crystal; symmetry; system; experiment; method; remark; result
NiCuGa; #38; -; -; DFT-r2SCAN; -; density of states N(E) averaged over approximately E_F ± 0.2 eV 0.364 states/eV per atom
2H-NbS2; #194; ε = +3% along [11-20], all other strain components zero; unstrained NbS2 (3-layer polytype, R3m): highest zone-centre phonon = 450 cm⁻¹ (Raman spectroscopy); DFT (LDA); without LO-TO splitting; ω_max(Γ) 400 cm-1
CaMgSe2; #166; -; -; SevenNet-l3i5 (machine-learned potential); -; frequency of the lowest Γ-point optical mode (negative values denote imaginary frequencies) 97.67 cm-1
HfAu4; #87; +1% [001] uniaxial strain; -; DFT (LDA); -; frequency of the lowest Γ-point optical mode (negative values denote imaginary frequencies) 92.55 cm-1
CaC2-type BaO2; -; [001], [110] shear strain component = +2.4%; -; PBEsol0; -; calculated band-gap energy 4.4 eV
ordered Ba0.25Ca0.75Te; #123; -; -; DFT-PBEsol; -; electron effective mass m* 0.34 m_e
In6NP4As; #146; (0001)-plane biaxial strain: -2%; -; DFT-r2SCAN; -; "unit cell dimension a 6.925 angstrom; c-axis length 20.27 angstrom; density ρ 5.335 g/cm^3; mean NN distance 2.381 angstrom; smallest first-neighbour distance of phosphorus 2.489 angstrom; maximum first-shell bond length around phosphorus 2.566 angstrom"
Mg5TiSn2; #21; at the lattice parameters of Mg5TiAl2; -; DFT-r2SCAN; -; "mean NN distance 3.011 angstrom; mean Sn-site bond distance (CN = 12) 3.036 angstrom"
Si2Ge3C; #44; at 5 GPa; -; DFT-HSE06; doubtful; calculated band-gap energy 0.2 eV
GeS2; #137; [100], [001] shear strain component = +2.4%; unstrained GeS2 (amorphous): optical gap = 3.07 eV; HSE06+D3(BJ); -; calculated band-gap energy 2.4 eV
MoCo3; #59; -; MoCo3 (P63/mmc): volume = 11.69 Å³/atom (diffraction); DFT-PBEsol; -; volume 11 Å3/atom
CuTaN2; #141; -; CuTaN2 (R-3m): volume = 12.38 Å³/atom (293 K, diffraction); DFT-PBEsol; -; volume 11 Å3/atom
RbAu2PS4; #23; at the lattice parameters of RbAu2PSe4; -; WC; -; calculated lowest direct bandgap 1.726 eV
Al5P2As3; I-4m2; at 1.5 GPa; -; DFT-HSE06; -; calculated lowest direct bandgap 2.220 eV
BaIrAsO6; #149; -; -; r2SCAN+rVV10; doubtful; electron effective mass m* 3.71 m_e
CuInSn; R-3m; -; -; PET-MAD-S 1.6 (machine-learned potential); without LO-TO splitting; ω_max(Γ) 152 cm-1